Calculated properties

compound; space group; system; functional; mean atomic volume [A^3/atom]; experiment
tetragonal TaCu; P4/nmm, #129; -; PET-OMat-S (machine-learned potential); 15.3; -
orthorhombic CdZn2HgSe2Te2; Cmm2, #35; -; DFT (r2SCAN); 28.8; -
triclinic Hf3ZrO8; P-1, #2; ordering with P-1 symmetry, 46% of pairs unlike; MACE-MPA-0 (machine-learned potential); 11.9; -
GeZn2O3; P3m1; -; DFT (r2SCAN); 13.5; -
monoclinic In4Ga4SSe7; Pm, #6; +1.2% uniaxial strain parallel to [010]; r²SCAN+D3(BJ); 26.8; -
Co6ZrSiGe5; P6mm; -; DFT-PBE; 13.1; -
tetragonal Fe3Co2Pt; P4/mmm, #123; (001) in-plane biaxial strain of -2.25%; DFT-PBEsol; 11.7; -
monoclinic MgV2O6; C2/m, #12; at 10 gigapascals; DFT-PBE; 11.6; -
orthorhombic HfNiGe2Si2; F222, #22; at 1.5 gigapascals; PET-OMat-S (machine-learned potential); 15.4; -
monoclinic TaSbO5; Pm, #6; +1.2% uniaxial strain parallel to [010]; MACE-MPA-0 (machine-learned potential); 14.4; -
rock-salt BaTe; -; -; PET-OMat-S (machine-learned potential); 44.6; volume 42.62 Å³/atom (diffraction)
monoclinic Hf4PdCd; C2/m, #12; -1% uniaxial strain parallel to [010]; SevenNet-l3i5 (machine-learned potential); 20.7; -
orthorhombic Ti2N2O; Cmc21, #36; -; MACE-MPA-0 (machine-learned potential); 16.9; -
tetragonal LiBi; P4/mmm, #123; -; vdW-DF; 25.7; -
ceria (CeO2); Fm-3m; -; PBE+D3(BJ); 13.5; volume 13.20 Å³/atom (diffraction)
monoclinic MgCd4Zn3O8; Pm, #6; -2.4% uniaxial strain parallel to [001]; DFT-PBEsol; 13.8; -
trigonal Ga2AlBAs4; P3m1, #156; -1.5% uniaxial strain parallel to [1-100]; GFN1-xTB (tight binding); 20.5; -
hexagonal perovskite CsMgCl3; -; (0001) in-plane biaxial strain of -1.5%; revTPSS; 28.5; -
InAlP2; P-4m2; -; GFN1-xTB (tight binding); 23.8; -
rhombohedral GeSe; R3m, #160; -; DFT-PBEsol; 21.7; GeSe (Pnma): volume 22.57 Å³/atom (diffraction)
monoclinic InLiO; C2/m, #12; at 4 gigapascals; rev-vdW-DF2; 15.8; -
tetragonal Ru2PtNi; P4/mmm, #123; +2.4% uniaxial strain parallel to [100]; DFT-PBEsol; 13.2; -
hexagonal InGaS2; P-6m2, #187; -1.5% uniaxial strain parallel to [1-100]; PET-OMAD-S+D3(BJ) (machine-learned potential); 22.2; -
trigonal CdBi4Te7; P-3m1, #164; at 4 gigapascals; rev-vdW-DF2; 30.8; -
cubic TiNbCo4; F-43m, #216; -; DFT-PBE; 12.4; -
monoclinic TiNbMoSi6; P2, #3; (001) in-plane biaxial strain of +2.25%; DFT (r2SCAN); 14.5; -
4H-ZnS; -; P63mc configuration 2 prior to optimization; DFT-PBEsol; 19.2; volume 19.81 Å³/atom (4-layer polytype, diffraction)
tetragonal Sr2SnTiO6; I4/m, #87; -; MACE-MPA-0 (machine-learned potential); 12.9; -
Sb2Te3; R-3m; +1.5% biaxial strain in the (0001) plane; r²SCAN+rVV10; 33.3; unstrained Sb2Te3 (R-3m): volume 31.97 Å³/atom (302 K, diffraction)
cubic ZrNi5; F-43m, #216; -; MACE-MPA-0 (machine-learned potential); 12.6; -
YInGa2O6; P-3m1; -; DFT-PBEsol; 11.9; -
orthorhombic RbScHf2O6; Amm2, #38; at 7.5 gigapascals; DFT-PBE; 13.5; -